Simulation summary

[DFT (PBE)] Sn3PtS8 (R-3m) (remark: without LO-TO splitting): highest zone-center phonon frequency = 325 cm-1
[SevenNet-l3i5 (machine-learned potential)] CsPbCl3 (R3m), +1% equibiaxial strain in (0001), other strain components zero (remark: without LO-TO splitting): highest zone-center phonon frequency = 102 cm-1
[MACE-MPA-0 (machine-learned potential)] GeSiO4 (Cmmm), cell parameters taken from SnSiO4 (remark: without LO-TO splitting): highest zone-center phonon frequency = 721 cm-1
[PET-OMat-S (machine-learned potential)] YNi2P2 (I4/mmm) (remark: without LO-TO splitting): highest zone-center phonon frequency = 388 cm-1
[DFT (PBEsol)] In5GaAs5Sb (P3m1) (remark: without LO-TO splitting): highest zone-center phonon frequency = 241 cm-1
[DFT (PBEsol)] hexagonal close-packed Os, biaxially strained by +1.5% in the (0001) plane (remark: without LO-TO splitting): highest zone-center phonon frequency = 224 cm-1
[MACE-MPA-0+D3(BJ) (machine-learned potential)] Ba2SeS (P4/mmm) (remark: without LO-TO splitting): highest zone-center phonon frequency = 149 cm-1
[DFT (PBE)] Na2CdSn (P63/mmc) (remark: without LO-TO splitting): highest zone-center phonon frequency = 166 cm-1
[DFT (PBE)] PbSrHfSnO6 (Pmmm), at 12 GPa (remark: without LO-TO splitting): highest zone-center phonon frequency = 864 cm-1
[DFT (PBEsol)] defect chalcopyrite HgGa2S4 (remark: without LO-TO splitting): highest zone-center phonon frequency = 359 cm-1
[SevenNet-0 (machine-learned potential)] Ru3Co2Ni (P-3m1) (remark: without LO-TO splitting): highest zone-center phonon frequency = 234 cm-1
[DFT (PBE)] La2O3 (P6/mmm), initial symmetry P-62m (remark: without LO-TO splitting): highest zone-center phonon frequency = 554 cm-1; vs observed: La2O3 (P-3m1): highest zone-centre phonon 408 cm⁻¹ (single crystal, Raman spectroscopy)